DFT results

formula	symmetry	system	theory	remark	result	experimental value
monoclinic KSbS₂	C2/c, No. 15	(001) facet, 5.8 Å film	PBE0@PBE	-	calculated band gap 2.9 eV	bulk KSbS2 (C2/c): band gap = 1.67 eV (polycrystal, 300 K, database entry flagged as not calculated)
TiGeO4	Cmmm	(100) surface, 12.8 Å film	RPBE	-	electron affinity 5.8 eV	-
ordered Cd₀.₅Zn₀.₅Te	-	(110) slab, about 9 Å thick	PBEsol	-	electron affinity 3.6 eV	-
ordered AlTe₀.₅Se₀.₅	-	nanosheet	LAK	doubtful	ionization potential (IP) 5.8 eV	-
monoclinic ordered Sn₀.₅Ge₀.₅Si₂N₄	Pm, No. 6	neutral silicon vacancy defect (site 1 of 4), 28-atom cell	PBE	doubtful	calculated maximum gap around the Fermi energy 1.754 eV	-
hexagonal CoNi	P6̄m2, No. 187	iridium replacing cobalt, 1 in 18	r2SCAN	doubtful: it includes the strain energy of another functional's geometry	energy of substitution 0.0 eV	-
monoclinic Li₇VAs₄	C2/c, No. 15	-	PBEsol	-	calculated maximum gap around the Fermi energy 0.905 eV; calculated energy of the lowest unoccupied state relative to the highest occupied state 0.905 eV	-
monoclinic ordered Ga₀.₂₅Al₀.₇₅N	Pm, No. 6	cadmium replacing aluminum (site 1 of 3), 1 in 12	r2SCAN+D4	doubtful: it includes the strain energy of another functional's geometry	energy of substitution 6.2 eV	-